Calculated properties

Within PBEsol, orthorhombic Ba<sub>2</sub>O<sub>6</sub>PbTi (space group Amm2) (shear strain of +4.5% between the [001] and [010] directions) is found to have a mean distance to the nearest neighbour of 2.121 Å, a shortest distance from Pb to its first shell of neighbours of 2.061 Å and a longest distance from Pb to its first shell of neighbours of 2.183 Å.
rhombohedral AlInO<sub>3</sub> (space group R3c) was studied in r2SCAN, where its volume equals 10.2 Å³ per atom.
Within LDA, orthorhombic O<sub>4</sub>TiW (space group Cmmm) (+0.75% [001] uniaxial strain) is found to have a density of states at the Fermi level of 0.559 states/eV per atom, an energy relative to the unstrained cell of 0.527 meV/atom and a uniaxial stress, positive in tension of 2.274 GPa.
SrMgCl4 (space group R-3m) was studied in PBE (remark: without LO-TO splitting), where its top optical phonon equals 271 cm⁻¹.
Within PBE+U, rhombohedral Ag<sub>2</sub>Cr<sub>3</sub>NbO<sub>8</sub> (space group R-3m) is found to have a lattice constant a of 6.271 Å and a lattice constant c of 15.45 Å.
A 2D sheet of BiSbTe<sub>3</sub> (strained -3% along both in-plane axes) was studied in PBE+D3, where its hole mass (harmonic mean over directions) equals 0.248 m_e, its energy relative to the unstrained cell equals 15.49 meV/atom and its mean in-plane stress, positive in tension equals -2.656 N/m.
orthorhombic Si<sub>5</sub>Sn (space group Imm2) was studied in WC (remark: doubtful: the gap is so narrow that the bands may be inverted), where its hole mass (harmonic mean over directions) equals 0.190 m_e.
Ga5AlN6 (space group Cm) (-1.2% biaxial strain in the (001) plane) was studied in PBE, where its hole mass (harmonic mean over directions) equals 0.480 m_e, its energy relative to the unstrained cell equals 4.373 meV/atom and its mean in-plane stress, positive in tension equals -5.139 GPa.
zinc-blende CGe (+3.6% [111] uniaxial strain) was studied in PET-OMAD-S (machine-learned potential), where its energy relative to the unstrained cell equals 18.39 meV/atom and its uniaxial stress, positive in tension equals 13.44 GPa.
trigonal ordered AlP<sub>0.5</sub>Sb<sub>0.5</sub> (space group P3m1) (-1% [11-20] uniaxial strain) was studied in HSE06@PBE, where its computed smallest direct gap equals 0.888 eV.
NiAs-type MoN (space group P63/mmc) (-0.8% biaxial strain in the (11-20) plane) was studied in PBEsol, where its volume equals 9.7 Å³ per atom. Measurements on unstrained MoN (P63mc) find a volume of 10.01 Å³/atom (diffraction).
Within PBE, rhombohedral AlAuSSe (space group R3m) is found to have a density of 7.359 g/cm³, a mean distance to the nearest neighbour of 2.591 Å, a lattice constant a of 3.673 Å, a lattice constant c of 19.41 Å and a mean distance from the Al site to its 6 nearest neighbours of 2.538 Å.
Within RPBE, monoclinic MnS<sub>2</sub>Zn (space group Cm) ((001) biaxial strain, ε = -0.5%) is found to have a net moment of 0.00 μB per atom.
Within PBEsol, Na3As (space group P63/mmc) is found to have a bulk modulus of 24 GPa. As measured, it has a bulk modulus of 24.5 GPa (α).
Within PBE, Y2SiWO8 (space group I-4) (+1.5% uniaxial strain along [001], other dimensions held) is found to have a computed band gap of 2.80 eV.
monoclinic Mo<sub>2</sub>S<sub>5</sub>Se<sub>3</sub>W<sub>2</sub> (space group Pm) (-1.2% [100] uniaxial strain) was studied in HSE06@PBE, where its computed smallest direct gap equals 1.683 eV.
C15 TaV2 (space group Fd-3m) (-3% biaxial strain in the (001) plane) was studied in SevenNet-0 (machine-learned potential), where its energy relative to the unstrained cell equals 19.64 meV/atom and its mean in-plane stress, positive in tension equals -6.796 GPa.
rhombohedral GeMgN<sub>2</sub> (space group R3m) was studied in PW91, where its volume equals 12.6 Å³ per atom.
rhombohedral Mg<sub>2</sub>O<sub>6</sub>SiTi (space group R3) (-1% [1-100] uniaxial strain) was studied in PBE, where its computed band gap equals 3.37 eV.
Within PBE, Ni<sub>3</sub>O<sub>4</sub> spinel (P = 8 GPa) is found to have a net moment of 0.00 μB per atom.
Within PBE, CsLaS2 (space group R-3m) (+2% biaxial strain in the (0001) plane) is found to have an energy relative to the unstrained cell of 5.620 meV/atom and a mean in-plane stress, positive in tension of 1.471 GPa.
MgSn3 (space group P63/mmc) was studied in PBE, where its volume equals 26.2 Å³ per atom.
Within r²SCAN+rVV10, SnGeSSe (space group Pm) (+1.5% biaxial strain in the (001) plane) is found to have a lattice constant a of 4.583 Å, a lattice constant b of 3.933 Å, a lattice constant c of 11.03 Å, a density of 5.051 g/cm³, a mean distance to the nearest neighbour of 2.555 Å and a shortest distance from S to its first shell of neighbours of 2.430 Å.
orthorhombic Al<sub>7</sub>Co<sub>4</sub>Rh (space group Pmmm) was studied in PBE, where its density equals 4.887 g/cm³, its mean distance to the nearest neighbour equals 2.426 Å, its lattice constant a equals 4.166 Å, its lattice constant b equals 5.296 Å, its lattice constant c equals 8.125 Å and its mean distance from the Rh site to its 10 nearest neighbours equals 2.673 Å.